Computed values

compound, symmetry, case, experimental value, method, remark, result
pyrite-type RuS2, #205, -, a = 5.609 Å, r2SCAN, -, a-axis length 5.630 Å
InGaAl2O6 (indium gallium aluminum oxide), #8, -, -, PBEsol, -, a-axis length 12.32 Å; lattice parameter b 3.069 Å; unit-cell edge length c 5.894 Å; calculated density 5.123 g/cm3; mean nearest-neighbor separation 1.850 Å; average nearest-neighbor distance around In (CN = 6) 2.146 Å
ordered Mg0.5Cd0.5I2, #12, "ultrathin sheet, 2 layers", -, r2SCAN+D4, -, cleavage energy 0.15 J m⁻²
ordered Ga0.5Al0.5, #39, "(100) surface plane, 9.1 Å film", -, LDA, doubtful, DOS within ~0.2 eV of EF 0.259 states/eV per atom
thorite (ThSiO4), -, "(110) surface plane, 10.1 Å film", -, r2SCAN, -, valence band maximum below the vacuum level 7.27 eV
TiTa intermetallic, #65, -, -, optB86b-vdW, doubtful: it includes the strain energy of another functional's geometry, formation energy 0.06 eV/atom
B5NP4, #8, -, -, PBEsol, -, a-axis length 10.20 Å; lattice parameter b 3.086 Å; unit-cell edge length c 7.544 Å
MgTiAgTl intermetallic, #216, -, -, PBE, -, volume 19.7 A^3/atom
BAl2As2Sb, #44, -, -, HSE06@PBE, -, calculated minimum direct energy gap 2.084 eV
CoPd2Ni3 intermetallic, #38, "(010) surface plane, 5.6 Å film", -, r2SCAN, -, total magnetic moment per atom 0.84 μ_B/atom
Mn2AlAs (manganese aluminum arsenide), #4, -, -, SevenNet-0 (machine-learned potential), -, bulk modulus K 107 GPa
Hf2ZrS3Se3, P3m1, "Nb substituting for Hf (site 2 of 2), 12.5% Nb", -, r2SCAN+D3(BJ), -, a-axis length 3.683 Å; unit-cell edge length c 18.06 Å; average of the 6 shortest interatomic distances from the doping site 2.572 Å; relative change in volume per atom -0.867 %